First-principles data

WMoSe2Te2 in P-6m2, neutral Se-on-W antisite, 24-atom cell, from the pure elements / rev-vdW-DF2 / E_f 3.78 eV
ordered CoGe0.25Si0.75 in Pm / DFT-LDA / atomic volume 11.4 A^3/atom
platinum disulphide(001) slab in Pnnm, 5.5 Å film / revPBE / E_surf 0.31 J m-2
KO3Cl in Pnma / HSE06@PBE / calculated bandgap energy 7.25 eV; vs experimental value: KO3Cl (P21/m): band gap 8.0 eV (reflection and photoemission yield spectra)
ordered Zr0.5Ti0.5SnS4 in P3m1, P dopant on a S site (PS) (site 8 of 8), 12.5% P / PBE+D3(BJ) / calculated electronic gap between occupied and empty levels 0.000 eV
CoNiSi4 in C2/m, neutral Si vacancy (next to 1 Co and 3 Ni), 36-atom cell / GGA-PBE / avg. 1NN radial relaxation around the defect (+ outward, − inward) -0.048 Å / largest displacement magnitude among host-lattice atoms 0.072 Å
GaAl2As3(11-20) slab in P3m1, 4.0 Å film / HSE06@PBE / valence band maximum below the vacuum level 5.89 eV
CdSnS3 in R-3 / GGA-PBEsol / calculated bandgap energy 0.21 eV
Ga2AlP2As in Cm / GGA-PBE (remark: doubtful: it includes the strain energy of another functional's geometry) / E_f -0.44 eV atom⁻¹
chromium phosphorus tetrasulfide in C2/m, freestanding sheet, 2 layers / r2SCAN+rVV10 / electron band mass 0.67 mₑ
KLaPdO3(100) slab in C2/m, 13.0 Å film / PBE0@PBE / valence band maximum below the vacuum level 4.60 eV
CaCdSi2O6 in C2/c, neutral O vacancy (VO) (site 1 of 3), 40-atom cell / r²SCAN / avg. 1NN radial relaxation around the defect (+ outward, − inward) -0.216 Å / largest displacement magnitude among host-lattice atoms 0.331 Å
LaIrSi3 in I4mm, (100) surface, 8.5 Å film / BLYP (remark: doubtful: it includes the strain energy of another functional's geometry) / E_surf 0.69 J m-2
tantalum(V) oxide(010) slab in Cmmm, 19.5 Å film / GGA-PBEsol / E_surf 0.75 J m-2
WMoAl10 in P312, Si substituting for Al (site 4 of 5), 1 in 30 / GGA-PBE / electronic density of states near the Fermi level (within about 0.4 eV) 0.212 states/eV per atom
AlNbN2 in R-3m, neutral N vacancy, 28-atom cell, from the pure elements / DFT-LDA / E_f 3.67 eV
PbSnSTe(11-20) slab in R3m, 6.5 Å film / GGA-PBEsol / electron affinity (EA) 4.07 eV
rocksalt hafnium(III) nitride / GGA-PBEsol / electronic density of states near the Fermi level (within about 0.2 eV) 0.298 states/eV per atom / ⟨vF⟩ 11.04 10⁵ m/s
ordered Sc0.5In0.5N(001) slab in I41/amd, 6.8 Å film / DFT-LDA / E_surf 1.24 J m-2
FeI2 in P-3m1, Ag substituting for Fe, 25% Ag / DFT-LDA / electronic density of states near the Fermi level (within about 0.4 eV) 1.099 states/eV per atom / spin polarization near the Fermi level -52.51 % / total magnetic moment per cell 12.75 μB / largest local magnetic moment (spin contribution) 3.483 μB
ordered PbZr0.5Ti0.5O3 in Pm, neutral O vacancy (VO) (next to 2 Zr), 30-atom cell, from the pure elements / GGA-PBEsol / E_f 5.19 eV
ordered YRe2Si0.5Ge0.5C in Amm2 / r2SCAN+rVV10 (remark: doubtful: it includes the strain energy of another functional's geometry) / E_f -0.46 eV atom⁻¹
MgAgSb in F-43m, (110) surface, 9.2 Å film / GGA-PBEsol / electronic density of states near the Fermi level (within about 0.2 eV) 0.143 states/eV per atom
ordered In0.5Ga0.5N(010) slab in Cm, 8.4 Å film / GGA-PBEsol / valence band maximum below the vacuum level 5.53 eV
ordered Rb0.5Na0.5F(110) slab in P4/mmm, 13.2 Å film / HSE06@PBE / calculated minimum direct band gap 6.453 eV
Hg2SeTe in P3m1, (11-20) surface, 4.5 Å film / HSE / calculated minimum direct band gap 2.232 eV
ordered Cd0.375Hg0.125Zn0.5Se in R3m / Stillinger-Weber (force field) / elastic constant C44 22.78 GPa / maximum phonon frequency at Γ (simulation cell) 317.6 1/cm / E_mix (ref. CdZnSe2 and HgZnSe2, both R3m) 0.095 meV per atom / Hill-averaged Poisson ratio 0.298 / longitudinal wave velocity of the polycrystalline aggregate 4.061 km/s / transverse elastic wave velocity in the polycrystal 2.180 km/s
WMo6(11-20) slab in R-3, 5.9 Å film / GGA-PBEsol / work function 4.35 eV
Sn3Ge in P-4m2 / GGA-PBE / electronic density of states near the Fermi level (within about 0.4 eV) 0.121 states/eV per atom / ΔH_mix from the Fd-3m end members Ge and Sn 34.48 meV per atom
HfTiN in Cmmm / PET-OMat-S (machine-learned potential) / bulk elastic modulus 193 GPa
germanium(II) selenide, freestanding sheet / SCAN / electron affinity (EA) 3.42 eV
TiSiN2O in Cc / GGA-PBEsol (remark: doubtful) / mh* (harmonic average over directions) 2.187 mₑ / maximum phonon frequency at Γ (simulation cell) 949.2 1/cm